Computed values

formula	space group	method	remark	logarithmic volume derivative of the magnetic moment	bulk modulus −V(∂P/∂V) [GPa]	expt.
TbFeC2	Amm2	r²SCAN	4f moments left out	1.37	149	-
La$_5$In$_3$	#140	r²SCAN	-	3.65	39.1	-
Ba2MgTaO6	Fm-3m	r²SCAN	-	0.30	126	-
ScHfCoNi	#216	r²SCAN	-	1.82	129	-
GdPdSn	#62	r²SCAN	-	0.02	95.3	-
Zr$_3$Ga$_2$	#127	r²SCAN	-	2.61	115	-
LaCo$_2$Ge$_2$	#129	r²SCAN	-	1.77	110	-
Hf$_6$FeSi$_2$	#189	r²SCAN	-	4.90	118	-
AgCr$_2$O$_6$	#2	r2SCAN+U	-	-0.18	22.3	-
Ni$_7$Pt$_5$	#47	r²SCAN	-	0.68	228	-
Nb$_2$Fe$_3$Ni	#166	r²SCAN	-	1.49	180	-
Cr$_3$MnRh$_{12}$	#123	r²SCAN	-	1.14	231	-
Ni$_5$SiSe$_2$	#139	r2SCAN+rVV10	-	2.88	55.3	-
LaZr$_2$Sn	#63	r²SCAN	-	-1.57	66.1	-
monoclinic Cr$_3$Te$_4$	-	r2SCAN+rVV10	-	0.44	56.4	bulk modulus = 43 GPa (powder, synchrotron XRD in diamond anvil cell to 30 GPa)
MgFe2CoC	P4/mmm	r²SCAN	-	1.14	138	-
Ti$_3$Pd$_2$Al$_2$	#166	r²SCAN	-	0.55	130	-
Co7Ni3	Amm2	r²SCAN	-	0.41	219	-
ScTiCoRu	F-43m	r²SCAN	-	2.29	158	-
MnRuAs	P-62m	r²SCAN	-	0.26	170	-
La$_3$YSb$_2$	#71	r2SCAN+rVV10	-	2.55	55.1	-
Fe$_3$Pt$_4$Ag	#123	r²SCAN	-	0.44	198	-
Sc2Mn2GeSiC	Cm	r²SCAN	-	2.07	105	-
AlB2-type YbB$_2$	-	r²SCAN	-	-0.65	151	bulk modulus = 182.2 GPa (hexagonal AlB2 type, powder, 300 K, synchrotron XRD in diamond anvil cell)
Pd6AgAu	C2/m	r²SCAN	-	1.70	167	-
Mn$_2$MoSe$_4$	#1	r²SCAN	-	0.74	31.7	-
Mn2Te2Se	R-3m	r2SCAN+rVV10	-	0.17	31.2	-
Mo3Fe8Ru	P3m1	r²SCAN	-	1.09	191	-
Y$_2$CoZn$_3$	#8	r²SCAN	-	0.74	69.9	-
Co$_7$Ga	#225	r²SCAN	-	0.47	197	-
ZrMnAl	#74	r²SCAN	-	1.17	90.1	-
Ti$_2$CrPt	#123	r²SCAN	-	5.38	170	-